Compound, Space group, Case, Method, Computed Eg^dir [eV], lab value
lithium aluminum disulfide, P3m1, -, HSE06@PBE, 2.627, -
GeSb2SeTe3, R3m, "two-dimensional (2D) nanosheet, 1-layer", HSE06@PBE, 1.225, -
InGaSe2, R3m, "sheet, 2 layers", PBE+D3, 1.095, -
In2AlP2As, P3m1, "(11-20) face, 6.2 Å thick layer", PBE, 0.755, -
ordered Hf0.6Zr0.4S2, C2/m, "two-dimensional (2D) nanosheet, 2L", vdW-DF-C09, 0.979, -
1T-HfS2, P-3m1, "sheet, 4 layers", LDA, 1.736, -
cadmium sulfide, P63/mmc, "(10-10) face, 9.9 Å thick layer", HSE06@PBE, 1.351, "bulk CdS (hexagonal, P63mc): band gap = 2.42 eV"
CaCd2As2, P-3m1, "(11-20) face, 4.5 Å thick layer", PBE0@PBE, 2.248, -
monoclinic hafnium oxide, P21/c, "(0 1 0) face, 10.4 Å thick layer", PBE0@PBE, 4.045, "bulk HfO2 (monoclinic, P21/c): smallest direct gap = 5.61 eV (powder, 300 K, diffuse reflectance)"
Al2B2N3P, Cm, "(0 1 0) face, 4.0 Å thick layer", r2SCAN, 1.061, -
iron arsenic sulfide, P21/c, -, HSE06, 1.736, band gap = 0.78 eV
ScAlN2, P4/mmm, "(110) surface, 4.3 Å film", HSEsol, 2.109, -
MgBe3O4, Cm, "(0 1 0) face, 7.1 Å thick layer", PBE0@PBE, 6.289, -
t-zirconia, -, "(1 0 0) face, 9.0 Å thick layer", PBE0@PBE, 5.708, "ZrO2 (tetragonal, P42/nmc): smallest direct gap = 5.87 eV (film, nanostructure, 5 nm layers in Al2O3 nanolaminate, Al2O3 absorption subtracted, optical transmission and reflection)"
ordered Hf0.5Ti0.5O2, P-421m, "(1 0 0) face, 4.7 Å thick layer", PBE, 3.784, -
antifluorite potassium hexabromoplatinate(IV), -, -, HSE06@PBE, 2.149, -
NaLuO2, I41/amd, -, PBE0@PBE, 6.637, -
wurtzite aluminum phosphide, -, "(10-10) face, 10.1 Å thick layer", LAK, 2.664, "bulk AlP (cubic, F-43m): smallest direct gap = 3.6 eV (4.2 K, at Γ point)"
α-quartz SiO2, P3121, -, PBE0@PBE, 8.604, "SiO2 (P42/mnm): optical gap = 8.75 eV (single crystal, 290 K, optical absorption threshold)"
hexagonal diamond (carbon), -, -, PBE0@PBE, 6.970, "C (diamond, Fd-3m): smallest direct gap = 7.5 eV (approximate)"
InAlO3, R3c, "(11-20) surface, 7.7 Å film", optB88-vdW, 1.815, -
ordered Mg0.5Zn0.5Se, P3m1, "(11-20) face, 8.3 Å thick layer", revPBE+D3, 2.379, -
wurtzite indium phosphide, P63mc, "(10-10) face, 7.3 Å thick layer", PBE, 1.170, "InP (P63mc): band gap = 1.42 eV (nanostructure, 300 K, photoluminescence)"
TiSnO4, Cmmm, -, PBEsol, 1.683, -
cesium dichloroiodide, R-3m, "(10-10) face, 5.4 Å thick layer", HSE06@PBE, 3.233, -
argutite (germanium dioxide), -, "(1 0 0) face, 6.6 Å thick layer", PBE, 1.995, "bulk GeO2 (rutile, P42/mnm): band gap = 4.68 eV (10 K, optical absorption)"
chalcopyrite lithium indium telluride, I-42d, "(1 1 0) face, 4.6 Å thick layer", HSE06, 2.531, "bulk LiInTe2 (tetragonal, I-42d): band gap = 1.5 eV (direct)"
wurtzite SiGe, P63mc, "(10-10) surface, 16.9 Å film, hydrogen-capped", r2SCAN, 0.853, -
LiInAsCl, R3m, "(11-20) face, 8.4 Å thick layer", HSE06@PBE, 2.327, -
monoclinic sodium hydroxide, -, "(0 1 0) face, 8.4 Å thick layer", r2SCAN, 3.317, -
monoclinic KO3Cl, -, "(0 1 0) face, 8.4 Å thick layer", PBE+D3, 4.642, bulk KO3Cl (P21/m): band gap = 8.0 eV (reflection and photoemission yield spectra)
anatase (titanium dioxide), -, -, PBE, 2.431, smallest direct gap = 3.5 eV (anatase)